crystal, symmetry, theory, remark, result, measured
Ca₄Fe₃CrO₁₀, P2₁/c, HSE, -, computed direct gap Eg^dir 3.04 eV, -
C15H13N5O2, Pc, r2SCAN+rVV10, -, computed direct gap Eg^dir 3.00 eV, -
Rb₂PtI₂Cl₄, I4/mmm, HSE, -, computed direct gap Eg^dir 1.78 eV; computed band gap in the presence of spin-orbit coupling 1.29 eV; computed lowest direct energy gap with spin–orbit effects 1.59 eV, -
Rb₂Cu₂HfTe₄, C222, HSE, -, computed direct gap Eg^dir 2.31 eV; computed band gap in the presence of spin-orbit coupling 1.93 eV; computed lowest direct energy gap with spin–orbit effects 2.27 eV, -
Ba₂TbRuO₆, Fm3̄m, HSE, 4f levels left out, computed direct gap Eg^dir 2.38 eV, -
C8H20N22O6, P-1, HSE, -, computed direct gap Eg^dir 4.07 eV; computed band gap in the presence of spin-orbit coupling 4.02 eV, -
K₂Cr₂TiSe₆, C2/m, HSE, -, computed direct gap Eg^dir 1.37 eV, -
SrCa₅Te₆, C2/m, HSE, -, computed direct gap Eg^dir 3.04 eV; computed band gap in the presence of spin-orbit coupling 2.00 eV; computed lowest direct energy gap with spin–orbit effects 2.81 eV, -
Pd₂P₂O₇, C2/m, HSE, -, computed direct gap Eg^dir 2.77 eV; computed band gap in the presence of spin-orbit coupling 2.77 eV, -
CsTiP2O7, P21/c, HSE, -, computed direct gap Eg^dir 3.09 eV, -
h-GaTe, -, GW (G0W0@r2SCAN), -, computed direct gap Eg^dir 1.73 eV; quasiparticle renormalization factor Z at the VBM 0.78; quasiparticle renormalization factor Z at the CBM 0.79; computed band gap in the presence of spin-orbit coupling 1.06 eV; computed lowest direct energy gap with spin–orbit effects 1.64 eV, "GaTe (P63/mmc): smallest direct gap 1.45 eV (film, optical transmission)"
SrFeCmHfO₆, F4̄3m, r2SCAN+U, -, computed direct gap Eg^dir 2.41 eV; computed band gap in the presence of spin-orbit coupling 2.14 eV, -
CsNiCuH₆, P312, r²SCAN, -, computed direct gap Eg^dir 1.34 eV, -
Rb₂PbCl₆, Fm3̄m, HSE, -, computed direct gap Eg^dir 2.29 eV; computed band gap in the presence of spin-orbit coupling 2.29 eV; computed lowest direct energy gap with spin–orbit effects 2.29 eV, -
AgNb4O9(AsO4), Cmcm, HSE, -, computed direct gap Eg^dir 3.89 eV; computed band gap in the presence of spin-orbit coupling 3.80 eV, -
C7H13N3O3, P21, HSE, -, computed direct gap Eg^dir 6.34 eV; computed band gap in the presence of spin-orbit coupling 6.32 eV, -
CsC₃ON₃, P2₁/c, r²SCAN, -, computed direct gap Eg^dir 2.43 eV, -
AgBi₆O₄(AsO₄)₄, P1̄, HSE, -, computed direct gap Eg^dir 2.05 eV; computed band gap in the presence of spin-orbit coupling 1.88 eV, -
InTaF₆, Fm3̄m, HSE, -, computed direct gap Eg^dir 4.89 eV; computed band gap in the presence of spin-orbit coupling 4.78 eV; computed lowest direct energy gap with spin–orbit effects 4.78 eV, -
Bi₂TeSe₂, R3m, GW (G0W0@r2SCAN), -, computed direct gap Eg^dir 0.83 eV; quasiparticle renormalization factor Z at the VBM 0.76; quasiparticle renormalization factor Z at the CBM 0.79, "Bi2TeSe2 (alloy, R-3m): band gap 0.25 eV (ARPES at 10-80 K)"
Mn(C₃H₆O)₂(SCN)₂, P1̄, HSE, -, computed direct gap Eg^dir 3.91 eV, -
KCrGeSe₃, P2₁/m, HSE, -, computed direct gap Eg^dir 1.35 eV, -
C14H14B2CuN2O8S4, P-1, HSE, -, computed direct gap Eg^dir 2.16 eV, -
Rb4SnO3, Cc, HSE, -, computed direct gap Eg^dir 2.75 eV; computed band gap in the presence of spin-orbit coupling 2.69 eV; computed lowest direct energy gap with spin–orbit effects 2.75 eV, -